Within r2SCAN+rVV10, Ge2S3 in R-3 (+1% uniaxial strain along [0001]) is found to have a lattice constant a of 6.082 Å, a lattice constant c of 20.05 Å, a density of 3.746 g/cm³, a mean distance to the nearest neighbour of 2.401 Å, a shortest distance from S to its first shell of neighbours of 2.392 Å and a longest distance from S to its first shell of neighbours of 2.437 Å.
Within GW (G0W0 from r2SCAN), Ga4P3N in P63mc is found to have a computed band gap of 1.32 eV.
HfRh2Cu in P4/mmm was studied in HSE12, where its density of states within about 0.2 eV of the Fermi level equals 0.374 states/eV per atom and its mean Fermi velocity equals 5.867 10⁵ m/s.
Within LDA, monoclinic barium peroxide in C2/m is found to have a computed band gap of 1.87 eV.
Mg2HgZn2O5 in R3m (at 6 GPa) was studied in HSE06, where its computed smallest direct gap equals 1.280 eV.
monoclinic Sc2GeS4 in C2/m was studied in PET-MAD-S 1.6 (machine-learned potential), where its bulk modulus equals 57 GPa.
Within r2SCAN+D3(BJ)-ATM, CdHgS2 in Pmc21 is found to have a highest zone-centre vibration of the computed cell of 296.0 cm⁻¹.
tetragonal Au2NiIn in I4/mmm was studied in PET-OMat-S (machine-learned potential), where its lowest optical phonon at the zone centre (negative if imaginary) equals 57.04 cm⁻¹.
rhombohedral Bi2S2Se in R-3m (under uniaxial strain of +0.8% in the [1-100] direction) was studied in HSE06+D3(BJ), where its computed band gap equals 1.19 eV.
Within r²SCAN, cubic MgYCu2 in Fm-3m is found to have a lowest optical phonon at the zone centre (negative if imaginary) of 79.86 cm⁻¹.
Within r²SCAN, tetragonal barium titanate (remark: doubtful: two programs disagree under PBEsol) is found to have a longest distance from Ti to its first shell of neighbours of 2.289 Å.
trigonal LaAlSi2 in P-3m1 was studied in HSE06, where its volume equals 21.5 Å³/atom. Experiment gives it a volume of 21.80 Å³/atom (diffraction).